{"formula": "Tl2O3", "sg": "Ia-3", "measured": "band gap = 1.4 eV (degenerate n-type)", "xc": "HSE06", "theoretical band gap [eV]": 0.29}
{"formula": "BaHgSe2", "sg": "Pmc21", "measured": "a = 4.358, b = 14.881, c = 7.59 Å (153 K, diffraction, on the paper's own axes)", "xc": "rev-vdW-DF2", "a-axis lattice constant [Å]": 4.387, "cell length b [Å]": 14.931, "c [Å]": 7.613}
{"formula": "RbPb2Cl5", "sg": "P21/c", "xc": "revTPSS", "a-axis lattice constant [Å]": 9.053, "cell length b [Å]": 8.018, "c [Å]": 12.669, "β [degrees]": 90.09}
{"formula": "orthorhombic SrHfO3", "sg": "Pnma", "case": "r2SCAN-optimized structure", "measured": "SrHfO3 (Pnma): band gap = 6.1 eV (film, spectroscopic ellipsometry)", "xc": "LC-ωPBE", "theoretical Eg^dir [eV]": 11.34}
{"formula": "delafossite CuFeO2", "sg": "R-3m", "measured": "a = 3.04, c = 17.17 Å (3-layer polytype, powder)", "xc": "vdW-DF2", "a-axis lattice constant [Å]": 3.134, "c [Å]": 17.435}
{"formula": "rocksalt NaBr", "measured": "longitudinal speed of sound = 3.284 km/s (298 K), transverse speed of sound = 1.912 km/s (rock salt, 300 K, Hill average of single-crystal elastic constants, ultrasonic pulse), Debye temperature = 224 K (calorimetric, from low-temperature T^3 dependence)", "xc": "PBE", "sound velocity, longitudinal [km s⁻¹]": 3.33, "speed of sound (shear) [km s⁻¹]": 1.91, "Debye temperature [K]": 208}
{"formula": "spinel HgIn2S4", "measured": "volume = 22.57 Å³/atom (diffraction)", "xc": "HSEsol", "average volume per atom [A^3/atom]": 22.6}
{"formula": "Sm2O3", "sg": "C2/m", "measured": "formation enthalpy = -3.763 eV/atom (monoclinic, 298.15 K)", "xc": "LAK", "heat of formation [eV/atom]": -3.69}
{"formula": "CuP2", "sg": "P21/c", "measured": "band gap = 1.55 eV (optical absorption edge at room temperature)", "xc": "B3LYP", "theoretical band gap [eV]": 2.03}
{"formula": "GdIn3", "sg": "Pm-3m", "measured": "a = 4.61 Å (AuCu3 type, X-ray diffraction)", "xc": "optB88-vdW", "a-axis lattice constant [Å]": 4.662}
{"formula": "ThCr2Si2-type BaPd2As2", "xc": "revPBE", "heat of formation [eV/atom]": -0.72}
{"formula": "Pb7O4(BO3)Br3", "sg": "C2/c", "xc": "r²SCAN", "heat of formation [eV/atom]": -1.46}
{"formula": "B4 ZnO", "measured": "band gap = 3.4 eV (298 K)", "xc": "AM05", "theoretical band gap [eV]": 0.82}
{"formula": "nantokite (CuCl)", "measured": "formation enthalpy = -137 kJ/mol (298 K)", "xc": "LAK", "heat of formation [eV/atom]": -0.74}
{"formula": "delta-AlO(OH)", "sg": "Pmn21", "measured": "AlO(OH) (boehmite): formation enthalpy = -996.1 kJ/mol, or -2.581 eV/atom (298 K, recommended value)", "xc": "rVV10", "heat of formation [eV/atom]": -2.41}
{"formula": "Fe2(SeO3)3", "sg": "P63/m", "xc": "vdW-DF-cx", "μ_spin(Fe) [Bohr magnetons]": 3.63}
{"formula": "LiBaF3", "sg": "Pm-3m", "measured": "refractive index = 1.544 (powder, at 589 nm, grain immersion)", "xc": "HSE06+D3", "remark": "of the electrons alone, at long wavelengths", "optical refractive index": 1.57, "birefringence Δn": 0.000}
{"formula": "η-AuSn4", "sg": "Ccce", "measured": "AuSn4 (Aea2): volume = 24.84 Å³/atom (diffraction)", "xc": "HSE06+D3", "average volume per atom [A^3/atom]": 23.9}
{"formula": "Pd2ZrIn", "sg": "Fm-3m", "xc": "revPBE", "heat of formation [eV/atom]": -0.68}
{"formula": "anduoite (RuAs2)", "measured": "a = 5.41, b = 6.17 Å (on the paper's own axes)", "xc": "r²SCAN", "cell length b [Å]": 6.204, "c [Å]": 3.000}
{"formula": "Ba2YInSe5", "sg": "Cmc21", "xc": "revPBE+D3", "heat of formation [eV/atom]": -1.69}
{"formula": "θ-CuAl2", "sg": "I4/mcm", "measured": "bulk modulus = 113.4 GPa (4.2 K, ultrasonic pulse-echo)", "xc": "LDA", "bulk modulus K [GPa]": 116}
{"formula": "rock-salt RbI", "sg": "Fm-3m", "case": "on the r2SCAN+rVV10 structure", "measured": "band gap = 6.24 eV (from Wannier series limit, n=1 and 2 lines, optical exciton series)", "xc": "PBE0", "theoretical band gap [eV]": 5.62}
{"formula": "La5Si3", "sg": "I4/mcm", "measured": "volume = 28.05 Å³/atom (diffraction)", "xc": "vdW-DF-cx", "average volume per atom [A^3/atom]": 26.8}
{"formula": "perovskite BaZrS3", "sg": "Pnma", "xc": "HSEsol", "ion-clamped dielectric constant": 7.83}
{"formula": "Bi2MnTe4", "sg": "R-3m", "xc": "revPBE+D3", "remark": "D3 may have made this false", "isotropic modulus of rigidity [GPa]": 25.0, "effective isotropic Young modulus Y [GPa]": 63.0, "isotropic Poisson ratio ν": 0.261, "elastic stiffness coefficient c11 [GPa]": 78.2, "elastic stiffness coefficient c12 [GPa]": 23.0, "elastic stiffness coefficient c13 [GPa]": 33.0}
{"formula": "CsOH", "sg": "Cmc21", "xc": "revTPSS", "theoretical band gap [eV]": 4.11}
{"formula": "P-phase NaNbO3", "measured": "a = 3.915 Å (perovskite, on the paper's own axes)", "xc": "PBE0", "a-axis lattice constant [Å]": 5.502, "cell length b [Å]": 5.581, "c [Å]": 15.425}
{"formula": "Cr2SiO4", "sg": "Fddd", "xc": "vdW-DF3-opt2", "remark": "in its own antiferromagnetic order", "magnetic moment [μB per atom]": 0.00}
{"formula": "FeSi2", "sg": "Cmce", "xc": "HSE06", "magnetic moment [μB per atom]": 0.00}
{"formula": "RbBi2", "sg": "Fd-3m", "xc": "optB86b-vdW", "heat of formation [eV/atom]": -0.39}
{"formula": "KH3Se2O6", "sg": "Pbcn", "measured": "optical gap = 4.9 eV (single crystal, 298 K, approximate value, optical absorption edge)", "xc": "r2SCAN0", "theoretical band gap [eV]": 7.46}